{"compound": "Nb₃MoO₆", "space_group": "R3", "system": "-0.5% isotropic strain within the (0001) plane", "method": "r2SCAN", "cell volume per atom [A^3/atom]": 11.2}
{"compound": "Sc₂Ge₂Te₅", "space_group": "P3̄m1", "system": "P3̄m1 site ordering, fraction of unlike pairs = 29%", "method": "rev-vdW-DF2", "cell volume per atom [A^3/atom]": 28.5}
{"compound": "ScGa₂AlO₆", "space_group": "P6̄m2", "method": "PBEsol", "cell volume per atom [A^3/atom]": 10.6}
{"compound": "ordered Ge₀.₅Si₀.₅O₂", "space_group": "I4₁md", "system": "+0.5% isotropic strain within the (001) plane", "method": "CHGNet 0.3.0 (machine-learned potential)", "cell volume per atom [A^3/atom]": 8.9}
{"compound": "L12 Fe₃Ge", "method": "PET-OMat-S (machine-learned potential)", "cell volume per atom [A^3/atom]": 12.0, "measured": "Fe3Ge (P63/mmc): volume 12.21 Å³/atom (diffraction)"}
{"compound": "WTiO₄", "space_group": "Pmmm", "method": "PBEsol", "cell volume per atom [A^3/atom]": 10.8}
{"compound": "ordered Hg₀.₅Zn₀.₅S₀.₅Se₀.₅", "space_group": "R3m", "system": "-3.6% [0001] uniaxial strain", "method": "r2SCAN", "cell volume per atom [A^3/atom]": 23.9}
{"compound": "ordered W₀.₂₅Mo₀.₇₅C", "space_group": "P6₃/mmc", "system": "-1.2% isotropic strain within the (0001) plane", "method": "PET-OMAD-S (machine-learned potential)", "cell volume per atom [A^3/atom]": 10.1}
{"compound": "GeTa2C2Sn", "space_group": "P3m1", "system": "-1% biaxial strain in the (0001) plane", "method": "LDA", "cell volume per atom [A^3/atom]": 16.2}
{"compound": "ordered SnS₀.₂₅Se₀.₂₅Te₀.₅", "space_group": "Pm", "system": "-0.8% isotropic strain within the (001) plane", "method": "MACE-MPA-0 (machine-learned potential)", "remark": "doubtful: it relaxed to a cell whose proportions differ from the given one's by over 8%", "cell volume per atom [A^3/atom]": 30.7}
{"compound": "cubic SbNa3", "space_group": "Fm-3m", "method": "SCAN", "cell volume per atom [A^3/atom]": 25.8, "measured": "SbNa3 (P63/mmc): volume 29.48 Å³/atom (diffraction)"}
{"compound": "ordered Hf₀.₇₅Ti₀.₂₅O₂", "space_group": "C222", "method": "LAK", "cell volume per atom [A^3/atom]": 13.5}
{"compound": "Tm₃Co₂Si₃", "space_group": "Cmcm", "method": "PBE", "cell volume per atom [A^3/atom]": 17.5}
{"compound": "indium antimonide", "space_group": "Pmmn", "system": "-0.75% [100] uniaxial strain", "method": "PBE", "cell volume per atom [A^3/atom]": 28.2, "measured": "unstrained InSb (F-43m): volume 33.98 Å³/atom (diffraction)"}
{"compound": "Co₅Cu₃", "space_group": "P6̄m2", "method": "PET-OMat-S (machine-learned potential)", "cell volume per atom [A^3/atom]": 11.2}
{"compound": "mercury chromium sulfide", "space_group": "Fd3̄m", "system": "+1.5% [001] uniaxial strain", "method": "CHGNet 0.3.0 (machine-learned potential)", "cell volume per atom [A^3/atom]": 19.8}
{"compound": "HfTiO4", "space_group": "Pmc21", "system": "+0.75% biaxial strain in the (100) plane", "method": "r2SCAN", "cell volume per atom [A^3/atom]": 18.6}
{"compound": "AuSn₈Sb", "space_group": "C222", "method": "PBE", "cell volume per atom [A^3/atom]": 28.3}
{"compound": "GaAlAs2", "space_group": "Pm", "method": "GFN1-xTB (tight binding)", "cell volume per atom [A^3/atom]": 22.8}
{"compound": "ordered Mg₀.₅Zn₀.₅O", "space_group": "P3m1", "method": "PET-MAD-S 1.6 (machine-learned potential)", "cell volume per atom [A^3/atom]": 11.8}
{"compound": "rock-salt YSe", "space_group": "Fm-3m", "system": "+1.2% biaxial strain in the (001) plane", "method": "PBEsol", "cell volume per atom [A^3/atom]": 23.5, "measured": "unstrained YSe (Fm-3m): volume 23.19 Å³/atom (diffraction)"}
{"compound": "ordered W₀.₅Mo₀.₅S₀.₇₅Se₁.₂₅", "space_group": "P3m1", "system": "at 4 GPa", "method": "LDA", "cell volume per atom [A^3/atom]": 17.6}
{"compound": "ordered Ba₀.₅Sr₀.₅TiO₃", "space_group": "P4mm", "system": "+3% isotropic strain within the (001) plane", "method": "PBEsol", "cell volume per atom [A^3/atom]": 12.7}
{"compound": "CdZn2SeTe2", "space_group": "Cm", "system": "+1.2% biaxial strain in the (010) plane", "method": "PBEsol", "cell volume per atom [A^3/atom]": 28.2}